First-principles data

crystal; symmetry; system; functional; result; observed
ScCu; Cmcm, No. 63; -; DFT (r2SCAN); mean atomic volume 17.5 Å³/atom; ScCu (Pm-3m): volume = 17.26 Å³/atom (diffraction)
Bi2B3Br3; P1, No. 1; -; r2SCAN+rVV10; "volumetric mass density 5.21 g/cc; ΔE vs. competing phases 22 meV per atom; atomization energy per atom 3.94 eV atom⁻¹"; -
ordered GaSn0.5Ge0.5Te; R3m, No. 160; (11-20) slab; r2SCAN+rVV10; specific surface energy 0.70 J/m²; -
pyrochlore Bi2Pt2O7; -; -; r2SCAN+rVV10; mean atomic volume 12.8 Å³/atom; volume = 12.68 Å³/atom (diffraction)
FrScTe2; C2/c, No. 15; -; DFT (r2SCAN); net spin moment 0.00 μB per atom; -
ordered InAlTe0.5S2.5; P3_1, No. 144; -; hybrid DFT (HSE06); calculated VBM–CBM gap 2.73 eV; -
MnSc3AlHf2Nb5O24; P-1, No. 2; -; DFT (r2SCAN); mean atomic volume 11.4 Å³/atom; -
LuBiSc2(BO3)4; P1, No. 1; -; derived from HSE06, and from the study of self-trapping (r2SCAN, with the carrier's self-interaction removed), with any spin-orbit correction; calculated band gap (including any spin-orbit correction) minus the self-trapped electron level depth 1.94 eV; -
HfSe; I4_1md, No. 109; -; r2SCAN+rVV10; net spin moment 0.00 μB per atom; -
Ag5Ga4Te9; C2, No. 5; -; DFT (r2SCAN); formation energy -0.29 eV atom⁻¹; -
Mg15Te4Se11; P2_1, No. 4; (001) slab; DFT (r2SCAN); specific surface energy 0.45 J/m²; -
CoNiB; P4/mbm, No. 127; (111) slab; DFT (r2SCAN); work function φ 4.75 eV; -